Simulation summary

[r2SCAN meta-GGA] 2H-YCuO2 (P63/mmc): crystallographic density D_x = 5.00 g/cc, energy above the convex hull of competing phases = 20 meV atom⁻¹, cohesive energy per atom = 6.02 eV atom⁻¹
[a learned potential (on structures that it relaxed and DFT didn't)] MgVO3 (P-1, No. 2), ion: Li, by: interstitial, directions: 1: ML-potential diffusion barrier for interstitial lithium along the most favourable path = 1.31 eV
[r2SCAN+U+rVV10] Co2TcO4(OH)3 (R-3, No. 148) (remark: the magnetic order is undecided): maximum local magnetic moment = 2.60 Bohr magnetons, magnetic polarization J = 0.24 T, energy by which FM order is favored over the best competing order = -12 meV per magnetic atom
[r2SCAN meta-GGA] GdSn2TaV8O28 (Pc, No. 7): shear modulus G = 30 GPa, elastic modulus = 67 GPa
[r2SCAN meta-GGA] NiPd2Pt2 (P4/mmm, No. 123): crystallographic density D_x = 15.37 g/cc, energy above the convex hull of competing phases = 17 meV atom⁻¹, cohesive energy per atom = 4.92 eV atom⁻¹, DOS at the Fermi level = 1.03 per eV per atom
[r2SCAN meta-GGA] Ta3NbSi2 (Cmmm): bulk modulus = 222 GPa
[r2SCAN meta-GGA] Lu2NiSb2 (R3m, No. 160): magnetic moment = 0.00 μ_B/atom
[RPBE] ThNiCu (Pnma, No. 62), (210) slab (remark: relaxed again to a volume 8% larger than its try's): adsorption energy of atomic nitrogen at the GGA-RPBE level = -1.41 eV
[r2SCAN+D4] SbTeSe4 (P2/m): formation energy = -0.08 eV atom⁻¹
[r2SCAN meta-GGA] TaRu4Al3 (P4/mmm): magnetic moment = 0.00 μ_B/atom
[GGA-PBEsol] rutile-type chromium(IV) oxide: bulk modulus = 258 GPa [expt.: bulk modulus = 235 GPa (powder, high-pressure X-ray diffraction)]
[r2SCAN+D4] Hf7Te8 (P4mm, No. 99): atomic volume = 27.1 Å^3/atom
[r2SCAN+D4] VO2F·H2O (P1): shear modulus G = 16 GPa, elastic modulus = 41 GPa
[r2SCAN meta-GGA] Pb5Hf4ZrO15 (R3m), (01-12) surface: surface energy σ = 1.23 J/m2
[r2SCAN meta-GGA] Hf2Zr2WC5 (C2/m, No. 12), dilute limit of Cu doping: enthalpy of solution of Cu = 2.04 eV, Cu solution enthalpy at saturation = 2.04 eV, change in crystal volume on incorporating a single copper impurity = 8.8 Å^3, ΔH_sol(saturation) − ΔH_sol(elemental reference) = 0.00 eV
[r2SCANh] Cu16In8Al8SnS31 (P1, No. 1): calculated band gap with SOC = 0.86 eV, crystallographic density D_x = 4.23 g/cc, energy above the convex hull of competing phases = 43 meV atom⁻¹